Compound & Space group & Case & expt. & Theory & Remark & Bulk modulus [GPa] \\
\hline
trigonal SnY3Mg2 & P-3m1 & - & - & r2SCAN meta-GGA & - & 53 \\
hexagonal Co5Ir & P-62m & - & - & DFT (PBEsol) & - & 244 \\
rhombohedral DyKTe2 & R-3m & - & - & MACE-MPA-0 (machine-learned potential) & - & 29 \\
tetragonal Ga4Ru2TaTi & P4mm & - & - & PET-OMat-S (machine-learned potential) & - & 114 \\
trigonal YCa2S3 & P-3m1 & - & - & DFT (PBEsol) & - & 74 \\
trigonal Pb3GeSn2 & P3m1 & - & - & MACE-MPA-0 (machine-learned potential) & - & 30 \\
cubic ZnCo2Fe & Fm-3m & - & - & SevenNet-0 (machine-learned potential) & - & 162 \\
Ag3Cu4 & I4/mmm & - & - & EAM (force field) & doubtful: it relaxed to a cell whose proportions differ from the given one's by over 8% & 128 \\
rhombohedral cadmium(II) selenide (CdSe) & R3m & - & CdSe (wurtzite, P63mc): bulk modulus 53 GPa & r2SCAN meta-GGA & - & 52 \\
tetragonal Co5Fe4 & I4/mmm & - & - & MEAM (force field) & - & 208 \\
CrNi6P & P4/mmm & - & - & MACE-MPA-0 (machine-learned potential) & - & 203 \\
tetragonal CuAuNi2N & P4/mmm & - & - & PET-OMat-S (machine-learned potential) & - & 185 \\
orthorhombic Al4InP4N & Imm2 & - & - & DFT (PBEsol) & - & 95 \\
Nb2RuAl3 & P63/mmc & - & - & PET-OMat-S (machine-learned potential) & - & 155 \\
cubic CuCs2AsCl6 & Fm-3m & - & - & DFT (PBEsol) & - & 39 \\
cubic Ta3Zr & Fm-3m & at the lattice parameters of TiTa3 & - & AM05 & - & 224 \\
cubic AgSr2Sb & Fm-3m & - & - & PET-OMat-S (machine-learned potential) & - & 32 \\
Ta4Co7Ag & R-3m & - & - & EAM (force field) & - & 183 \\
tetragonal Al5Co4Mo & P4/mmm & - & - & PET-OMat-S (machine-learned potential) & - & 178 \\
cubic ZnKRbTe & F-43m & at the lattice parameters of RbKHgTe & - & HSE06 hybrid DFT & - & 12 \\
rhombohedral Mg2BO3F & R-3c & - & - & B3LYP & - & 78 \\
Sr4Zn & I4/mmm & - & - & DFT (PBEsol) & - & 17 \\
orthorhombic Al2SnCo & Cmcm & - & - & MACE-MPA-0 (machine-learned potential) & - & 107 \\
tetragonal Mo5W2Ta & P4/mmm & - & - & PET-OMat-S (machine-learned potential) & - & 255 \\